Simulation summary

YBiO3 (space group R3c) was studied in HSE06, where its energy of formation equals -2.4 eV per atom. Within PET-MAD-S 1.6 (machine-learned potential), Ti1 V2 (space group I4/mmm) is found to have an energy of formation of 0.0 eV per atom. SrAl2O4 (space group C2) was studied in SevenNet-0+D3(BJ) (machine-learned potential), where its energy of formation equals -3.1 eV per atom. In experiments on SrAl2O4 (P21), the formation enthalpy is -2325 kJ/mol, or -3.442 eV/atom (298 K, Barin's thermochemical tables). Within PET-OMat-S (machine-learned potential), Ni1 Ru1 (space group P3m1) is found to have an energy of formation of 0.1 eV per atom. Al2 Fe1 Mn1 (space group Cmcm) was studied in r²SCAN (remark: doubtful: it includes the strain energy of another functional's geometry), where its energy of formation equals -0.2 eV per atom. Within r²SCAN, Al2 As7 In6 Sb1 (space group P3m1) is found to have an energy of formation of -0.4 eV per atom. Within r²SCAN, Ge1 Mg2 (space group P6̄2m) is found to have an energy of formation of -0.2 eV per atom. When Ge1 Mg2 (Fm-3m) is measured, the formation enthalpy is -115 kJ/mol, or -0.3973 eV/atom (298 K, derived from thermodynamic data). Within PBEsol, Au4 Pd3 Sc2 (space group C2/m) is found to have an energy of formation of -0.7 eV per atom. Within HSE06, Al1 Au2 Ba1 Ga1 (space group P4/nmm) (remark: doubtful: it includes the strain energy of another functional's geometry) is found to have an energy of formation of -0.6 eV per atom. Ag3 Al1 (space group C2/m) was studied in PET-OMAD-S (machine-learned potential), where its energy of formation equals -0.1 eV per atom. Within PBEsol, Sc4Mn4Si3Ge (space group Pm) is found to have an energy of formation of -0.6 eV per atom. Within r²SCAN, Mn1 Pt1 S4 (space group P2/m) (remark: doubtful: it includes the strain energy of another functional's geometry) is found to have an energy of formation of -0.6 eV per atom. Within rSCAN, ordered Ge₀.₃₇₅Sn₀.₆₂₅ (space group I4̄2m) (remark: doubtful: it includes the strain energy of another functional's geometry) is found to have an energy of formation of 0.0 eV per atom. Within SevenNet-l3i5+D3(BJ) (machine-learned potential), Ag1 Bi2 F1 O3 (space group P2₁/m) is found to have an energy of formation of -1.3 eV per atom. Within r2SCAN+rVV10, Rh4Cu5 (space group I4/mmm) (remark: doubtful: it includes the strain energy of another functional's geometry) is found to have an energy of formation of 0.1 eV per atom. Within LDA, As3 Ir4 S4 Sb1 (space group R3) (remark: doubtful: it includes the strain energy of another functional's geometry) is found to have an energy of formation of -0.7 eV per atom. Al1 Mg4 Sn1 (space group P4/mmm) was studied in MS-B86bl (remark: doubtful: it includes the strain energy of another functional's geometry), where its energy of formation equals 0.0 eV per atom. Co12 Ir3 Nb8 Ru1 (space group R3̄m) was studied in PBEsol, where its energy of formation equals -0.2 eV per atom. O3 Si1 Sr1 (space group R3̄m) was studied in r²SCAN, where its energy of formation equals -3.1 eV per atom. Measurements on O3 Si1 Sr1 (C2/c) find a formation enthalpy of -1633.9 kJ/mol (298 K). Within vdW-DF3-opt2, Ge1 La4 P2 (space group Cmcm) (remark: doubtful: it includes the strain energy of another functional's geometry) is found to have an energy of formation of -1.2 eV per atom. Ni1 Pd1 Tl12 (space group I4/mmm) was studied in r²SCAN, where its energy of formation equals 0.0 eV per atom. RhAg2Au6 (space group Immm) was studied in PET-OMat-S (machine-learned potential), where its energy of formation equals 0.0 eV per atom. Cl2 Cr1 O2 Tl1 (space group Pmm2) was studied in LDA, where its energy of formation equals -1.3 eV per atom. Within PET-OMat-S (machine-learned potential), Cu2 Ga2 Y1 Zr1 (space group P6̄m2) is found to have an energy of formation of -0.5 eV per atom.